* BiRuO3 (R3c), +1.5% biaxial strain in the (0001) plane: MACE-MPA-0 (machine-learned potential) E_strained − E_unstrained 3.832 meV/atom, average of the two in-plane principal stresses (tension taken as positive) 3.231 GPa
* tetragonal MgGeO2 (#129): rev-vdW-DF2 enthalpy of formation -1.86 eV per atom
* wurtzite aluminum arsenide, in the unit cell of GaAs: HSEsol calculated minimum direct band gap 2.483 eV [experiment: unstrained AlAs (zinc blende, F-43m): smallest direct gap 2.9 eV (photoresponse of surface barrier contact)]
* Mn3NiN (P-4m2), -2.4% biaxial strain in the (001) plane: DFT-PBEsol density of electronic states g(E) within roughly 0.4 eV on either side of the Fermi level 0.995 states/eV per atom, largest single-site spin moment (m_max) 2.189 μB, E_strained − E_unstrained 15.23 meV/atom, average of the two in-plane principal stresses (tension taken as positive) -9.832 GPa
* monoclinic InGa3Al2N6 (#8): SevenNet-0 (machine-learned potential) cell volume per atom 12.0 Å³/atom
* monoclinic ZrSi3O8 (#10): DFT-PBE average of the 6 shortest interatomic distances from the Zr site 2.067 Å
* trigonal AuCuSn2 (#164): DFT-PBEsol enthalpy of formation -0.15 eV per atom
* monoclinic TiNbGe2Si2 (#5): DFT-r2SCAN enthalpy of formation -0.42 eV per atom
* trigonal ordered Ge0.25Si0.75 (#156), +3% (0001) biaxial strain, out-of-plane dimension fixed: GW (G0W0@PBE) calculated bandgap energy 0.70 eV
* trigonal NbMoSSe3 (#156), biaxially strained by +1% in the (0001) plane: rev-vdW-DF2 out-of-plane strain normal to (0001) -0.425 %
* hexagonal SrIn2P2 (#194): PET-MAD-S 1.6 (machine-learned potential) wavenumber of the lowest-lying optical phonon at the Brillouin zone centre (negative if imaginary) 34.84 cm^-1
* hexagonal MoReTe4 (#187): DFT-PBEsol net spin moment 0.09 Bohr magnetons per atom
* cubic BaTiO3 (Pm-3m), at 4 GPa, started as Pm-3m: DFT-PBEsol Voigt–Reuss–Hill shear modulus 124.3 GPa, modulus of elasticity (Hill average) 308.4 GPa, elastic stiffness constant C11 351.5 GPa, elastic stiffness constant C12 121.5 GPa, elastic stiffness constant C44 130.9 GPa [experiment: BaTiO3 (cubic, Pm-3m) at ambient pressure: Young's modulus 120 GPa (ceramic, above Tc), C11 214 GPa, C12 140 GPa, C44 108 GPa (single crystal, paraelectric phase); BaTiO3 (tetragonal, P4mm) at ambient pressure: shear modulus 67 GPa (polycrystal, 293 K)]
* cubic BaLaTi2O6 (#225): DFT (LDA) cell volume per atom 11.9 Å³/atom
* rhombohedral ordered Cd0.5Zn0.5Se0.5Te0.5 (#160), biaxially strained by -1.2% in the (10-10) plane: DFT-PBE wavenumber of the lowest-lying optical phonon at the Brillouin zone centre (negative if imaginary) 60.98 cm^-1
* cubic MoSb (#221): DFT-PBE electronic density of states at the Fermi level N(E_F) 0.909 states/eV per atom, ⟨v_F⟩ 4.715 10⁵ m/s, Voigt–Reuss–Hill shear modulus 85.42 GPa, modulus of elasticity (Hill average) 217.8 GPa, elastic stiffness constant C11 282.0 GPa, elastic stiffness constant C12 101.1 GPa
* GeSiN2O (Cm), -1% biaxial strain in the (001) plane: DFT-PBEsol calculated bandgap energy 3.67 eV
* WMo4As4P (Cm), +0.8% biaxial strain in the (001) plane: DFT-PBE calculated bandgap energy 0.00 eV
* trigonal MgBrI (#156), +0.8% [11-20] uniaxial strain: PET-MAD-S 1.6+D3(BJ) (machine-learned potential) wavenumber of the lowest-lying optical phonon at the Brillouin zone centre (negative if imaginary) 80.56 cm^-1
* triclinic Li3AgV2F12 (#1): PBE+U largest single-site spin moment (m_max) 0.990 μB
* Tl3AsS3 (R3m), +6.75% shear strain between [0001] and [11-20]: GLLB-SC m_e* 0.38 m₀
* trigonal ordered AlP0.5As0.5 (#156), at 1.5 GPa: HSE06@PBE calculated bandgap energy 2.30 eV
* CuAl2-type In2Cu: r2SCAN+rVV10 density of electronic states g(E) within roughly 0.2 eV on either side of the Fermi level 0.347 states/eV per atom
* tetragonal PtNiCu6 (#123): DFT-PBE density of electronic states g(E) within roughly 0.2 eV on either side of the Fermi level 0.509 states/eV per atom